DFT results

Compound & Space group & Case & Method & Remark & Theoretical band-gap energy [eV] & experimental value \\
\hline
BiNa₂O₆Sb & R3 & +2% biaxial strain parallel to (0001), zero out-of-plane strain & HSE06@PBE & - & 2.56 & - \\
Ag₄CuNiSn₂ & Pm & -3.6% biaxial strain parallel to (001), zero out-of-plane strain & PBEsol & - & 0.00 & - \\
β-N₄Si₃ & - & (0001) biaxial strain, ε = +0.75% & HSE06@PBE & - & 5.84 & unstrained N4Si3 (amorphous): band gap 5.0 eV (stoichiometric) \\
Co₄Fe₃Mn & Cm & (001) biaxial strain, ε = +1.6% & PBEsol & - & 0.00 & - \\
I₃Sb & - & sheet & GLLB-SC & - & 3.49 & - \\
cubic CsGeI₃ & - & - & HSE06@PBE & - & 0.84 & CsGeI3 (R3m): band gap 1.6 eV \\
ordered Sn₀.₅Ge₀.₅Te & R3̄m & +2% biaxial strain parallel to (112̄0), zero out-of-plane strain & PBEsol & doubtful: the gap is so narrow that the bands may be crossed or inverted & 0.07 & - \\
BiSbSe₂Te & - & sheet & GLLB-SC & - & 1.64 & - \\
AsAuK₅P & P6₃mc & - & PBE & - & 0.70 & - \\
Ge₄Ni₃Ru & Pm & +3.6% [001] uniaxial strain & LDA & - & 0.00 & - \\
Mg2AsI & R3m & - & HSE06+D3(BJ) & - & 1.52 & - \\
O₅RbV₂ & Pmmn & - & HSE03 & - & 1.03 & - \\
high tridymite (O₂Si) & - & (0001) biaxial strain, ε = -1.2% & PBEsol & - & 5.45 & unstrained O2Si (quartz, P3121): band gap 9.0 eV (approximate) \\
AlO₃Y & R3̄c & - & HSE06@PBE & - & 6.97 & - \\
As₂B₅P₃ & Imm2 & - & PBE0@PBE & - & 2.43 & - \\
anatase TiO2 & I41/amd & - & GW (G0W0@PBE) & - & 3.58 & band gap 3.4 eV \\